When unstrained Ni (Fm-3m) is measured, the ordered moment is 0.6 μB (for Ni, reduced to saturation at 0 K). With RPBE, we obtain for Ni in Fm-3m (-1.5% uniaxial strain along [110]) a mean density of states in a window of roughly ±0.2 eV centred on EF of 1.720 states/eV per atom, an average band velocity magnitude at EF of 2.748 10⁵ m/s, a spin polarization around the Fermi energy of -79.98 %, a highest spin magnetic moment among all atomic sites of 0.677 Bohr magnetons, a strain energy per atom of 2.078 meV per atom and an axial stress under uniaxial loading (tensile positive) of -4.012 GPa.